NiIn3O6 [Pcca] by r²SCAN+U => atomic volume 12.2 Å³/atom
FeSi2P4 [Cm] by r²SCAN+rVV10 => atomic volume 15.2 Å³/atom
TiNiYS₅ [P4/nmm, #129] by r²SCAN+rVV10 => atomic volume 18.9 Å³/atom
BeHgO₂ [P2₁, #4] by r²SCAN+rVV10 => atomic volume 11.8 Å³/atom
RuSn₂Se₆ [I4/mmm, #139] by r²SCAN+rVV10 => atomic volume 23.1 Å³/atom
CuCr₂V [Cmme, #67] by r2SCAN => atomic volume 12.7 Å³/atom
In₂Na₃ [P4₁32, #213] by r2SCAN => atomic volume 27.8 Å³/atom
Ag2HfO3 [C2/m] by r2SCAN => atomic volume 15.0 Å³/atom
GaSi₂ [Pmna, #53] by r2SCAN => atomic volume 20.1 Å³/atom
RuBiAgO₄ [Pnma, #62] by r²SCAN+rVV10 => atomic volume 13.0 Å³/atom
MoNbZrN₅ [P2₁/c, #14] by r2SCAN => atomic volume 13.3 Å³/atom
Mo5Si2 [P-1] by r2SCAN => atomic volume 14.5 Å³/atom
LiMn2O4 [Pnma] by r²SCAN+U => atomic volume 9.6 Å³/atom [experimental value: LiMn2O4 (Fd-3m): volume = 9.98 Å³/atom (diffraction)]
Ti₂ZrO₅ [Cmcm, #63] by r²SCAN+U => atomic volume 12.8 Å³/atom
ZrCa₃O₅ [P1̄, #2] by r2SCAN => atomic volume 14.4 Å³/atom
Be₁₇Mo₂ [R3̄m, #166] by r2SCAN => atomic volume 8.5 Å³/atom